First-principles data

Calculations on Al3In3P5As (Cm, No. 8) with DFT-PBEsol yield a heat of formation of -0.36 eV/atom.
Calculations on AgRbF2 (R-3m, No. 166) with BEEF-vdW yield an elastic stiffness constant C13 of 14.73 GPa, an elastic stiffness constant C33 of 48.88 GPa, an elastic stiffness constant C44 of 1.54 GPa, a VRH Poisson's ratio of 0.400, a longitudinal wave speed cL in a polycrystal of 2.389 km/s and a transverse elastic wave velocity in the polycrystal of 0.975 km/s.
Calculations on GaInB2Sb4 (Amm2, No. 38) with DFT-PBEsol yield a computed energy band gap of 0.00 eV.
With DFT-PBEsol, we obtain for In2MnS2Se2 (P1, No. 1) a heat of formation of -0.49 eV/atom.
With MACE-MPA-0 (machine-learned potential), we obtain for RbCd4P2As (R-3m) (+1.5% biaxial strain in the (0001) plane, other dimensions held) a strain energy per atom of 3.777 meV per atom and a mean in-plane stress (negative in compression) of 1.450 GPa.
Calculations on ordered Sc0.75Al0.25N (Pm-3m, No. 221) (at 10 GPa) with DFT-r2SCAN yield a unit cell dimension a of 4.360 angstrom, a volumetric mass density of 4.364 g/cm^3, an average nearest-neighbor distance of 2.180 angstrom, a distance from scandium to the closest atom in its first coordination shell of 2.180 angstrom, a longest Sc bond length in the first coordination shell of 2.180 angstrom and a (V − V0)/V0 of -4.095 %.
Experiment gives BaWO4 (scheelite, I41/a) at ambient pressure a highest zone-centre phonon of 926 cm⁻¹ (single crystal, 300 K, Raman scattering). Calculations on scheelite-type BaWO4 (I41/a) (at 6 GPa) with DFT-PBEsol (remark: without LO-TO splitting) yield a maximum zone-center phonon frequency (no LO-TO splitting) of 936 cm-1.
With DFT-PBEsol, we obtain for Ba2RbO6At (R-3, No. 148) a lowest ω_opt(Γ) (< 0 if imaginary) of 70.61 cm-1, a mean high-frequency relative permittivity of 3.856, a long-wavelength index of refraction (isotropic average) of 1.964 and an optical anisotropy Δn (ne − no) of -0.002.
Calculations on AlMn4C (I422, No. 97) with DFT-HSE06 yield a density of states within about 0.2 eV of the Fermi energy of 0.354 states/eV per atom.
Calculations on Sr2TeH2 (I4/mmm, No. 139) with LMBJ (remark: doubtful) yield an electron effective mass of 0.50 mₑ.
Calculations on PbBaBO3Br (P3, No. 143) with DFT-r2SCAN yield an εs of 8.7.
With PET-OMAD-S (machine-learned potential), we obtain for GaAl4N5 (Imm2) (+0.5% uniaxial strain along [100]) a strain energy per atom of 0.217 meV per atom and a stress along the uniaxial loading direction (positive for tension) of 1.367 GPa.
With PBEsol0, we obtain for PtN2O2 (R-3m, No. 166) (ε_biax = +4.5% in the (0001) plane, all other strains zero) a computed energy band gap of 3.43 eV.
With MACE-MPA-0 (machine-learned potential), we obtain for MgTiN2 (I41/amd) (on the lattice of MgTaN2) (remark: without LO-TO splitting) a maximum zone-center phonon frequency (no LO-TO splitting) of 495 cm-1.
With vdW-DF2, we obtain for ordered TaSe0.75S1.25 (Cm, No. 8) (remark: doubtful: it includes the strain energy of another functional's geometry) a heat of formation of -1.06 eV/atom.
As measured, BeO (P42/mnm) at ambient pressure has a volume of 6.97 Å³/atom (diffraction). With WC, we obtain for β-BeO (at 10 GPa) a cell volume per atom of 7.0 Å³/atom.
With DFT-PBEsol, we obtain for InB4N2As3 (R3m, No. 160) a heat of formation of 0.09 eV/atom.
With r2SCAN+D3(BJ), we obtain for SrOCl (C2/m, No. 12) (remark: doubtful: it relaxed to a cell whose proportions differ from the given one's by over 8%) a heat of formation of -2.50 eV/atom.
Calculations on Zn2PBr (P-4m2, No. 115) with DFT-PBEsol (remark: without LO-TO splitting) yield a maximum zone-center phonon frequency (no LO-TO splitting) of 397 cm-1.
With DFT (LDA), we obtain for ordered TaGe0.25Si1.75 (P4mm, No. 99) a density of states within about 0.4 eV of the Fermi energy of 0.287 states/eV per atom.
Calculations on RuNb5 (P4/mmm, No. 123) (uniaxial [100] strain of +0.8%) with DFT-r2SCAN yield a density of states within about 0.2 eV of the Fermi energy of 0.765 states/eV per atom, a strain energy per atom of 0.512 meV per atom and a stress along the uniaxial loading direction (positive for tension) of 1.391 GPa.
With PET-OMat-S (machine-learned potential), we obtain for PdYAs (Pnma, No. 62) a bulk modulus of 103 GPa.
Calculations on In4Y3LaS12 (Pm, No. 6) with r2SCAN+SOC yield a computed energy band gap of 2.04 eV.
With PET-MAD-S 1.6 (machine-learned potential), we obtain for ZnSnSrSb2 (Cmc21, No. 36) (remark: without LO-TO splitting) a maximum zone-center phonon frequency (no LO-TO splitting) of 152 cm-1.
Calculations on NiTaHf2 (P4/mmm, No. 123) with optPBE-vdW (remark: without LO-TO splitting) yield a maximum zone-center phonon frequency (no LO-TO splitting) of 169 cm-1.
With DFT (LDA), we obtain for AlHg3La (I4mm, No. 107) (under biaxial strain of +0.5% in the (001) plane) a cell volume per atom of 22.9 Å³/atom.
Calculations on ScLuSi2O7 (C2, No. 5) with PET-OMAD-S (machine-learned potential) yield a transverse elastic wave velocity in the polycrystal of 3.581 km/s and a Debye temperature from elastic wave velocities of 520.1 K.
Calculations on CuCdLa2 (P4/mmm, No. 123) (fixed La2AgCu cell) with PET-OMat-S (machine-learned potential) yield a lowest ω_opt(Γ) (< 0 if imaginary) of 69.68 cm-1.
With DFT-r2SCAN, we obtain for VTiGe (P4/nmm, No. 129) a ρλ along the c-axis of 20.38 10⁻¹⁶ Ω m².
Calculations on CsO4I (I41/amd, No. 141) with DFT-r2SCAN yield an electron effective mass of 0.69 mₑ.
With DFT (LDA), we obtain for Ge2TiF8 (C2/m) (remark: doubtful: it relaxed to a cell whose proportions differ from the given one's by over 8%; without LO-TO splitting) a maximum zone-center phonon frequency (no LO-TO splitting) of 616 cm-1.
Calculations on YZrGe (P4/nmm) with PET-OMat-S (machine-learned potential) yield a lowest ω_opt(Γ) (< 0 if imaginary) of 98.28 cm-1.